Calculated properties

Ga4Te2SeS [R3m] was studied in HSE06+D3, where its lowest zone-centre optic mode frequency (negative when imaginary) equals 16.71 cm^-1.
trigonal ScKS2 [P-3m1] was studied in BEEF-vdW, where its CBM effective mass equals 0.97 m_0.
monoclinic HfSnO3 [P2_1/m] was studied in PET-OMat-S (machine-learned potential) (remark: without LO-TO splitting), where its ω_max(Γ) equals 652 cm^-1.
tetragonal PbRb2F2Cl2 [I4/mmm] was studied in r²SCAN, where its lowest zone-centre optic mode frequency (negative when imaginary) equals -56.47 cm^-1.
monoclinic Au2Ge2BiSb [Pm] (+0.5% strain applied along the [001] axis) was studied in r²SCAN+SOC, where its density of states within about 0.2 eV of the Fermi energy equals 0.433 states/eV per atom.
rhombohedral PtTa3Hf2 [R-3m] was studied in r²SCAN (remark: without LO-TO splitting), where its ω_max(Γ) equals 245 cm^-1.
Within OFR2, RuRhAu2 [I-4m2] is found to have a density of states within about 0.2 eV of the Fermi energy of 1.416 states/eV per atom and a Fermi velocity averaged over the Fermi surface of 2.255 10⁵ m/s.
tetragonal SrO [P4_2/mnm] was studied in DD-RSH-CAM+SOC, where its calculated E_g equals 5.50 eV. Measurements on SrO (Fm-3m) find a band gap of 5.7 eV.
Pb3C2Ge [Imm2] was studied in GGA-PBEsol, where its calculated E_g equals 0.00 eV.
cubic AlPd [P2_13] ([110]–[001] shear strain: +1.5%) was studied in MEAM (force field), where its lowest zone-centre optic mode frequency (negative when imaginary) equals 92.40 cm^-1.
Within optB88-vdW, tetragonal Au2VNb2 [I4/mmm] (remark: doubtful: it includes the strain energy of another functional's geometry) is found to have a formation enthalpy of -0.12 eV/atom.
trigonal Cu2Pd3Mg [P-3m1] was studied in HSEsol, where its atomic volume equals 13.6 A^3/atom.
Within PET-MAD-S 1.6 (machine-learned potential), hexagonal NbHfN2 [P6_3/mmc] is found to have an elastic stiffness constant C44 of 154.9 GPa, a Voigt-Reuss-Hill Poisson ratio ν_VRH of 0.278, a v_L (polycrystal) of 6.170 km/s, a shear sound speed (polycrystalline) of 3.420 km/s and a Debye temperature (elastic) of 507.2 K.
Within PET-OMat-S (machine-learned potential), CuSbSn [P4/nmm] is found to have an atomic volume of 23.4 A^3/atom.
Within PET-OMAD-S (machine-learned potential), InAlMo2O8 [P-3m1] (+1% biaxial strain in the (0001) plane) is found to have an atomic volume of 16.2 A^3/atom.
Pt2AuZn3 [P4/mmm] was studied in PET-OMAD-S (machine-learned potential), where its Voigt–Reuss–Hill shear modulus equals 51.62 GPa, its aggregate Young's modulus Y (VRH) equals 140.2 GPa, its elastic stiffness constant C11 equals 244.2 GPa, its elastic stiffness constant C12 equals 119.3 GPa, its elastic stiffness constant C13 equals 141.6 GPa and its elastic stiffness constant C33 equals 193.6 GPa.
rhombohedral In2C3N6 [R32] was studied in r²SCAN+SOC, where its reciprocal of the direction-averaged inverse hole effective mass equals 1.459 m_0.
trigonal BiMnSbO6 [P312] was studied in GGA-PBEsol, where its magnetization M equals 0.34 Bohr magnetons per atom.
hcp Ag [P6_3/mmc] ([0001]–[11-20] shear strain: +2.25%) was studied in HSE (remark: without LO-TO splitting), where its ω_max(Γ) equals 162 cm^-1.
Within GGA-PBEsol, hexagonal ZnO [P6_3mc] ((11-20)-plane biaxial strain: +0.5%) is found to have an energy relative to the unstrained structure of 0.345 meV/atom and an average in-plane stress (tensile positive) of 0.936 GPa.
monoclinic FeRbS2 [C2/c] was studied in MACE-MPA-0 (machine-learned potential), where its highest zone-center phonon frequency of the computed cell equals 404.1 cm^-1.
tetragonal Mg3BN3 [P4/mmm] ((001)-plane biaxial strain: +3%) was studied in LDA, where its atomic volume equals 11.0 A^3/atom. When unstrained Mg3BN3 (P63/mmc) is measured, the volume is 12.46 Å³/atom (diffraction).
rhombohedral WTa4 [R-3m] was studied in LDA, where its density of states within about 0.2 eV of the Fermi energy equals 1.070 states/eV per atom.
TiPtNiZn [I-4m2] (-2.25% uniaxial strain along [100]) was studied in GGA-PBEsol (remark: doubtful: the average over energy may be far from the value at the Fermi level itself, and can even change the other way), where its density of states within about 0.2 eV of the Fermi energy equals 0.648 states/eV per atom.
Within GGA-PBEsol, ZnAl2SnO6 [R3] is found to have an elastic stiffness constant C13 of 103.9 GPa, an elastic stiffness constant C33 of 307.3 GPa, an elastic stiffness constant C44 of 87.57 GPa, a Voigt-Reuss-Hill Poisson ratio ν_VRH of 0.281, a v_L (polycrystal) of 7.660 km/s and a shear sound speed (polycrystalline) of 4.227 km/s.
monoclinic Sn2Ge3Se2Te3 [Cm] was studied in HSE, where its calculated E_g equals 0.32 eV.
NbRu2Cu [P4/mmm] was studied in r²SCAN, where its density of states within about 0.2 eV of the Fermi energy equals 0.931 states/eV per atom and its Fermi velocity averaged over the Fermi surface equals 3.390 10⁵ m/s.
Within HSE, monoclinic PbSnC3Si3 [Pm] is found to have an atomic volume of 15.7 A^3/atom.
Within r²SCAN, orthorhombic HgPb7Te8 [Pmmm] is found to have a formation enthalpy of -0.43 eV/atom.
Within rev-vdW-DF2, monoclinic Pt2NbSe4Te2 [C2/m] (in the VPt2Se4Te2 lattice) is found to have a density of states within about 0.2 eV of the Fermi energy of 0.816 states/eV per atom.
Within TM, zinc-blende BiIn is found to have a formation enthalpy of 0.13 eV/atom.
hexagonal Al2CuNi [P-6m2] was studied in HSE, where its Debye temperature (elastic) equals 481.7 K.